r²SCAN+U gives F₆MnNb in No. 2 an atomic volume of 14.8 Å³ per atom. In the lab, F6MnNb (R-3) shows a volume of 15.07 Å³/atom (4 K, diffraction).